Computed values

r2SCAN meta-GGA run on PbGe in P6₃mc, -0.75% (112̄0) biaxial strain finished: volume per atom = 31 Å³/atom
MACE-MPA-0 (machine-learned potential) run on HfNbGe₂O₈ in P4̄m2, external pressure of 3 GPa finished: volume per atom = 11 Å³/atom
GGA-PBEsol run on pyrophanite (manganese titanate), -4.5% (0001) biaxial strain finished: volume per atom = 10 Å³/atom; vs measured: unstrained MnTiO3 (R-3): volume 10.89 Å³/atom (diffraction)
GGA-PBEsol run on Rh₃Si₂ in P3̄m1 finished: volume per atom = 14 Å³/atom